{"compound": "monoclinic ZnBeS₂(0 1 0) surface", "space_group": "Cm, no. 8", "system": "film thickness 7.2 Å", "method": "DFT-PBEsol", "ionization energy [eV]": 6.30}
{"compound": "Cd2GeSe4", "space_group": "I-42m", "system": "(101) surface, 21.0 Å film", "method": "DFT-PBEsol", "ionization energy [eV]": 5.83}
{"compound": "Cd2Zn3SSe4", "space_group": "C2", "system": "(100) surface, 9.1 Å film", "method": "HISS", "ionization energy [eV]": 6.35}
{"compound": "BaGeO3", "space_group": "P212121", "system": "(100) surface, 6.8 Å film", "method": "HSE12", "ionization energy [eV]": 6.71}
{"compound": "monoclinic stannous chloride (SnCl₂)", "space_group": "C2/m, no. 12", "system": "isolated sheet, 2L", "method": "DFT (LDA)", "remark": "doubtful: the cells may differ in a second way, such as a distortion that only some of them made, so their differences needn't come from the stated change", "ionization energy [eV]": 6.35, "measured": "SnCl2 (Pnma): ionisation energy 6.6 eV (film, UPS)"}
{"compound": "monoclinic PtSnO₄", "space_group": "C2/m, no. 12", "system": "isolated sheet, 2L", "method": "rVV10", "ionization energy [eV]": 7.54}
{"compound": "rhombohedral LuYO₃(11-20) surface", "space_group": "R3c, no. 161", "system": "film thickness 11.4 Å", "method": "DFT-HSE06", "ionization energy [eV]": 6.50}
{"compound": "tetragonal zirconium germanate (ZrGeO₄)", "space_group": "I4₁/amd, no. 141", "system": "(1 1 0) facet, film thickness 4.7 Å", "method": "DFT-HSE06", "ionization energy [eV]": 8.85}
{"compound": "tetragonal Cu₂BeI₄(1 0 1) surface", "space_group": "I-42m, no. 121", "system": "film thickness 21.0 Å", "method": "HISS+SOC", "ionization energy [eV]": 6.35}
{"compound": "Ag2SnS2Se", "space_group": "Cmc21", "system": "(100) surface, 12.2 Å film", "method": "DFT-PBEsol", "ionization energy [eV]": 5.37}
{"compound": "hexagonal TlBaSb(10-10) surface", "space_group": "P6₃mc, no. 186", "system": "film thickness 12.6 Å", "method": "DFT-HSE06", "ionization energy [eV]": 3.36}
{"compound": "KBiS2", "space_group": "P-3m1", "system": "(10-10) surface, 10.5 Å film", "method": "DFT-HSE06", "ionization energy [eV]": 5.37}
{"compound": "monoclinic Al₂S₂Se", "space_group": "C2/m, no. 12", "system": "isolated sheet, 2L", "method": "r2SCAN+D3(BJ)", "ionization energy [eV]": 6.18}
{"compound": "monoclinic CuYSrSe₃(0 0 1) surface", "space_group": "P2₁/m, no. 11", "system": "film thickness 8.7 Å", "method": "DFT-r2SCAN", "ionization energy [eV]": 4.68}
{"compound": "AuCuSeS3", "space_group": "P21/m", "system": "(001) surface, 7.6 Å film", "method": "DFT-HSE06", "ionization energy [eV]": 5.66}
{"compound": "monoclinic ZrHf₄Se₈Te₂", "space_group": "Cm, no. 8", "system": "isolated sheet, 2L", "method": "HSE06+D3(BJ)", "remark": "doubtful: this k-mesh is coarse for a metal", "ionization energy [eV]": 5.32}
{"compound": "WTe2", "space_group": "P-6m2", "system": "sheet, 3 layers", "method": "DFT-r2SCAN", "remark": "doubtful", "ionization energy [eV]": 4.84}
{"compound": "Bi4S5Se", "space_group": "C2/m", "system": "(010) surface, 4.0 Å film", "method": "MS1", "ionization energy [eV]": 5.67}
{"compound": "rhombohedral LaRbSe₂(11-20) surface", "space_group": "R-3m, no. 166", "system": "film thickness 8.8 Å", "method": "DFT-HSE06", "ionization energy [eV]": 4.90}
{"compound": "monoclinic ReWTaS₆", "space_group": "Cm, no. 8", "system": "isolated sheet, 1L", "method": "HSE12s+SOC", "ionization energy [eV]": 5.93}
{"compound": "orthorhombic In₂STe₂(1 0 0) surface", "space_group": "Imm2, no. 44", "system": "film thickness 8.7 Å", "method": "EV93", "ionization energy [eV]": 5.26}
{"compound": "orthorhombic K₃H₂F(1 0 0) surface", "space_group": "Immm, no. 71", "system": "film thickness 3.9 Å", "method": "HISS", "ionization energy [eV]": 4.62}
{"compound": "monoclinic InSc₂N₃(0 1 0) surface", "space_group": "C2/c, no. 15", "system": "film thickness 14.4 Å", "method": "r2SCAN+rVV10", "ionization energy [eV]": 4.36}
{"compound": "tetragonal Sn₂PbSSe₂(1 1 0) surface", "space_group": "I4/mmm, no. 139", "system": "film thickness 14.8 Å", "method": "DFT-r2SCAN", "ionization energy [eV]": 3.91}